Calculated properties

DFT (PBEsol) run on cubic perovskite strontium ferrate(IV) finished: density of states within about 0.2 eV of the Fermi level = 0.225 states/eV per atom, spin polarisation near the Fermi level = -29.43 %, largest spin moment on one atom = 2.780 μB [lab value: ordered moment 2.7 μB (cubic perovskite, for Fe, 77 K, stoichiometric, helical order)]
hybrid DFT (HSE06) run on V2Au4O7 [P-3m1, no. 164], at the lattice parameters of Tl4V2O7 finished: calculated smallest direct gap = 1.220 eV
rigid-ion Morse (force field) run on 2H-cuprous aluminate, -2.4% biaxial strain parallel to (0001) (remark: without LO-TO splitting) finished: highest zone-center phonon frequency = 1002 cm⁻¹ [lab value: unstrained CuAlO2 (delafossite, R-3m): highest zone-centre phonon 767 cm⁻¹ (powder, Raman spectroscopy)]
SCAN run on PtNi3 [P-6m2, no. 187], at the lattice parameters of Ni3Fe finished: net magnetic moment = 0.65 μB per atom [lab value: unstrained Ni0.75Pt0.25 (alloy): saturation moment per atom 0.44 μB]
DFT (r2SCAN) run on elpasolite AlLiNa2H6, -1% axial strain in the [110] direction (remark: doubtful) finished: hole mass (harmonic mean over directions) = 0.638 m_e
revPBE run on layered lithium nickelate [R-3m, no. 166], +1.5% biaxial strain parallel to (0001) (remark: doubtful: the average over energy may be far from the value at the Fermi level itself, and can even change the other way) finished: density of states within about 0.2 eV of the Fermi level = 0.603 states/eV per atom
PET-OMAD-S (machine-learned potential) run on Al3In3NSb5 [Pm, no. 6] finished: lowest optical phonon at the zone centre (negative if imaginary) = -206.6 cm⁻¹
DFT (PBE) run on LaCeCu2Sn2 [P-3m1], +3% biaxial strain in the (11-20) plane, other dimensions held finished: mean distance to the nearest neighbour = 2.902 Å, shortest distance from La to its first shell of neighbours = 3.431 Å, longest distance from La to its first shell of neighbours = 3.539 Å
DFT (r2SCAN) run on TiZr2HfN4 [Imma, no. 74], ordered Imma structure with 62% unlike-atom pairs (remark: doubtful: it includes the strain energy of another functional's geometry) finished: formation energy = -1.96 eV per atom
DFT (r2SCAN) run on NaCl-type barium selenide, under 0.5 GPa pressure finished: volume = 36.4 Å³ per atom [lab value: BaSe (Fm-3m) at ambient pressure: volume 35.94 Å³/atom (diffraction)]
hybrid DFT (HSE06) run on SnGe3Se3Te [Pm, no. 6] finished: calculated band gap = 0.91 eV
MACE-MPA-0 (machine-learned potential) run on H2Mg2SiO5 [Imm2, no. 44] finished: formation energy = -2.42 eV per atom
AM05 run on ScAlO3 [R-3c] (remark: doubtful: the differences between the cells may be largely numerical noise or rounding) finished: hole mass (harmonic mean over directions) = 0.919 m_e
PET-OMat-S (machine-learned potential) run on Ga3AlN4 [P3m1], +0.5% biaxial strain in the (0001) plane finished: volume = 11.6 Å³ per atom
DFT (PBEsol) run on MoNb [Pm-3m, no. 221] finished: volume = 16.3 Å³ per atom
PW91 run on θ-aluminum oxide [C2/m, no. 12] finished: mean electron effective mass = 0.38 electron masses